Computed values

PBEsol run on Mo4WS4Se6, 2D form finished: lattice parameter a = 3.218 angstrom, cell parameter along the b axis = 27.82 angstrom, thickness between the outermost atoms = 3.505 angstrom
r2SCAN run on tetragonal Zr5Te4 in #87, Hf atom occupying a Zr lattice site (7-fold site), on 1 of 15 sublattice sites finished: lattice parameter a = 10.85 angstrom, lattice parameter c = 3.875 angstrom, average distance from the dopant site to its 7 nearest neighbors = 2.993 angstrom, relative change in volume per atom = -0.342 %
r2SCAN run on RbSn2Cl5 in I4/mcm, Ga substituting for Sn, 25% Ga finished: lattice parameter a = 8.090 angstrom, lattice parameter c = 14.33 angstrom, average distance from the dopant site to its 8 nearest neighbors = 3.113 angstrom, relative change in volume per atom = -0.312 %
HSE06 run on tetragonal SiGeC2 in #115 finished: lattice parameter a = 3.151 angstrom, lattice parameter c = 8.903 angstrom, ρ = 4.687 g/cm³, ⟨dNN⟩ = 1.919 angstrom, average bond length from Si to its 4 closest atoms = 1.899 angstrom
r2SCAN run on CuAu-ordered InCuS2, W atom occupying an In lattice site, on 1 of 8 sublattice sites finished: lattice parameter a = 3.934 angstrom, lattice parameter c = 5.423 angstrom, average distance from the dopant site to its 4 nearest neighbors = 2.312 angstrom, relative change in volume per atom = -1.122 %
r2SCAN run on Sr2Pt3Zn4In in C222, Ni substituting for Zn (site 1 of 3), 1 in 12 finished: lattice parameter a = 5.920 angstrom, cell parameter along the b axis = 5.966 angstrom, lattice parameter c = 11.37 angstrom, average distance from the dopant site to its 4 nearest neighbors = 2.548 angstrom, relative change in volume per atom = -0.875 %
r2SCAN run on TiVAs in P4/nmm finished: lattice parameter a = 3.583 angstrom, lattice parameter c = 6.900 angstrom, ρ = 6.515 g/cm³, ⟨dNN⟩ = 2.564 angstrom, shortest interatomic distance = 2.533 angstrom
r2SCAN run on monoclinic Ge3SiC4 in #8 finished: lattice parameter a = 6.508 angstrom, cell parameter along the b axis = 6.513 angstrom, lattice parameter c = 5.495 angstrom
r2SCAN run on tetragonal Mo6VTa in #123, Sc atom occupying a Ta lattice site, on 1 of 4 sublattice sites finished: lattice parameter a = 4.451 angstrom, lattice parameter c = 6.304 angstrom, average distance from the dopant site to its 8 nearest neighbors = 2.772 angstrom, relative change in volume per atom = 0.275 %
PBEsol run on orthorhombic KHS in #26 finished: lattice parameter a = 8.440 angstrom, cell parameter along the b axis = 4.632 angstrom, lattice parameter c = 9.252 angstrom
r2SCAN run on BaPdP in P213, S substituting for P, 1 in 16 finished: lattice parameter a = 6.604 angstrom, average distance from the dopant site to its 3 nearest neighbors = 2.489 angstrom, relative change in volume per atom = 0.164 %
r2SCAN run on monoclinic Al2Cu2SSe3 in #5, Te atom occupying a Se lattice site (site 2 of 2), on 1 of 18 sublattice sites finished: lattice parameter a = 12.23 angstrom, cell parameter along the b axis = 5.539 angstrom, lattice parameter c = 5.534 angstrom, average distance from the dopant site to its 4 nearest neighbors = 2.559 angstrom, relative change in volume per atom = 1.071 %
r2SCAN+rVV10 run on monoclinic PdN2O6 in #14 (remark: doubtful) finished: lattice parameter a = 4.612 angstrom
PBEsol run on BaCd in Pmma finished: lattice parameter a = 5.867 angstrom, cell parameter along the b axis = 4.148 angstrom, lattice parameter c = 5.867 angstrom, ρ = 5.809 g/cm³, ⟨dNN⟩ = 3.592 angstrom, average bond length from Cd to its 8 closest atoms = 3.593 angstrom
r2SCAN run on Ba2AuSn3 in Fmmm, Pd substituting for Au, 1 in 4 finished: lattice parameter a = 9.584 angstrom, cell parameter along the b axis = 10.13 angstrom, lattice parameter c = 16.61 angstrom, average distance from the dopant site to its 3 nearest neighbors = 2.633 angstrom, relative change in volume per atom = -0.662 %
HSE06 run on hexagonal BaS in #194 finished: lattice parameter a = 4.394 angstrom, lattice parameter c = 7.730 angstrom, ρ = 4.352 g/cm³, ⟨dNN⟩ = 3.189 angstrom, average bond length from Ba to its 6 closest atoms = 3.189 angstrom; vs expt.: BaS (Fm-3m): density = 4.25 g/cm³
r2SCAN run on orthorhombic Sn5Nb in #51, Ta atom occupying a Nb lattice site, on 1 of 4 sublattice sites finished: lattice parameter a = 9.859 angstrom, cell parameter along the b axis = 4.098 angstrom, lattice parameter c = 7.385 angstrom, average distance from the dopant site to its 9 nearest neighbors = 2.926 angstrom, relative change in volume per atom = 0.039 %
HSE06 run on tetragonal VLaO4 in #141, Au atom occupying a vanadium lattice site, on 1 of 6 sublattice sites finished: lattice parameter a = 7.459 angstrom, lattice parameter c = 6.590 angstrom, average distance from the dopant site to its 4 nearest neighbors = 1.911 angstrom, relative change in volume per atom = 1.029 %
r2SCAN run on cubic Al2CuPd in #225, Au atom occupying a Pd lattice site, on 1 of 8 sublattice sites finished: lattice parameter a = 6.031 angstrom, average distance from the dopant site to its 8 nearest neighbors = 2.652 angstrom, relative change in volume per atom = 0.793 %
r2SCAN run on monoclinic Sc5RbTe8 in #12 finished: lattice parameter a = 21.53 angstrom, cell parameter along the b axis = 4.186 angstrom, lattice parameter c = 10.35 angstrom; vs expt.: a = 21.306, b = 4.139, c = 10.22 Å (on the paper's own axes)
r2SCAN run on monoclinic Cu5Si in #8 finished: lattice parameter a = 9.296 angstrom, cell parameter along the b axis = 2.636 angstrom, lattice parameter c = 5.915 angstrom
r2SCAN run on tetragonal RuCrNb2N2 in #99 finished: lattice parameter a = 3.027 angstrom, lattice parameter c = 7.540 angstrom
PBEsol run on orthorhombic Ni2PdPt2Fe5 in #47 finished: lattice parameter a = 2.621 angstrom, cell parameter along the b axis = 3.631 angstrom, lattice parameter c = 13.05 angstrom, ρ = 11.95 g/cm³, ⟨dNN⟩ = 2.515 angstrom, shortest interatomic distance = 2.422 angstrom
PBEsol run on Li3Bi in Cmcm finished: lattice parameter a = 4.743 angstrom, cell parameter along the b axis = 8.212 angstrom, lattice parameter c = 8.428 angstrom, ρ = 4.650 g/cm³, ⟨dNN⟩ = 2.737 angstrom, average bond length from Bi to its 11 closest atoms = 2.934 angstrom; vs expt.: Li3Bi (Fm-3m): density = 5.06 g/cm³
HSE06 run on trigonal Pb2K2AsSb in #156 finished: lattice parameter a = 4.434 angstrom, lattice parameter c = 12.73 angstrom, ρ = 5.283 g/cm³, ⟨dNN⟩ = 3.072 angstrom, shortest interatomic distance = 2.866 angstrom
HSE06 run on monoclinic Na2GeS3 in #14, O atom occupying a S lattice site (5-fold site), on 1 of 12 sublattice sites finished: lattice parameter a = 6.805 angstrom, cell parameter along the b axis = 15.23 angstrom, lattice parameter c = 5.830 angstrom, ⟨dNN⟩ at the dopant site = 1.723 angstrom, relative change in volume per atom = -3.258 %
r2SCAN run on tetragonal CaBa in #129 finished: lattice parameter a = 4.833 angstrom, lattice parameter c = 9.186 angstrom, ρ = 2.746 g/cm³, ⟨dNN⟩ = 4.012 angstrom, shortest interatomic distance = 3.913 angstrom
r2SCAN+D3(BJ) run on 2H-WSe2, Ge atom occupying a W lattice site, on 1 of 18 sublattice sites finished: lattice parameter a = 3.321 angstrom, lattice parameter c = 13.02 angstrom, average distance from the dopant site to its 6 nearest neighbors = 2.562 angstrom, relative change in volume per atom = 0.998 %
HSE06 run on orthorhombic SrSeO3 in #62, S atom occupying a Se lattice site, on 1 of 8 sublattice sites finished: lattice parameter a = 12.57 angstrom, cell parameter along the b axis = 5.480 angstrom, lattice parameter c = 4.466 angstrom, average distance from the dopant site to its 3 nearest neighbors = 1.530 angstrom, relative change in volume per atom = -0.876 %
r2SCAN run on monoclinic Ga7InAs8 in #6, Si atom occupying a Ga lattice site (site 2 of 7), on 1 of 14 sublattice sites finished: lattice parameter a = 7.021 angstrom, cell parameter along the b axis = 4.061 angstrom, lattice parameter c = 13.43 angstrom, average distance from the dopant site to its 4 nearest neighbors = 2.434 angstrom, relative change in volume per atom = 0.644 %
r2SCAN run on V2Ir3Pt3 in P-6m2 finished: lattice parameter a = 5.486 angstrom, lattice parameter c = 4.366 angstrom
r2SCAN run on hexagonal TaTi6SiC4 in #187 finished: lattice parameter a = 3.044 angstrom, lattice parameter c = 18.66 angstrom